Computed values

Compound & Space group & Case & Theory & Remark & Ionization potential [eV] & lab value \\
\hline
InGaAlAs3 & Imm2 & (010) surface, 4.1 Å film & LDA & - & 5.29 & - \\
Cd2SnO4 & Pbam & (010) surface, 14.9 Å film & LDA & - & 6.18 & - \\
AlBN2(010) slab & No. 26 & 20.1 Å thick & PBEsol & - & 5.31 & - \\
As2Se3 & No. 12 & isolated sheet, 2 ML & PBE & - & 5.13 & - \\
ordered Sb2Se1.5S1.5 & No. 31 & isolated sheet, 1 ML & PBE+D3 & doubtful & 5.25 & - \\
chalcopyrite-type NaPN2(110) slab & - & 10.5 Å thick & PBEsol & - & 5.22 & - \\
NaCl-type LiH(110) slab & - & 11.4 Å thick & PBE & - & 4.37 & - \\
3R-MoS2 & No. 160 & isolated sheet, 3 ML & rSCAN & doubtful & 5.64 & MoS2 (2H monolayer, P63/mmc): ionisation energy = 6.02 eV (monolayer, UPS) \\
BaSrHgAs2 & P3m1 & (11-20) surface, 9.2 Å film & PBEsol & - & 3.88 & - \\
ordered InP0.5Sb0.5(11-20) slab & No. 160 & 4.4 Å thick & PBEsol & - & 5.09 & - \\
ZrO2 & - & slab cut parallel to the (100) plane, roughly 8 Å in thickness, outermost O sites occupied by Se & PBE0@PBE & - & 7.31 & - \\
ScCuS2(11-20) slab & No. 156 & 3.7 Å thick & PBEsol & - & 5.35 & - \\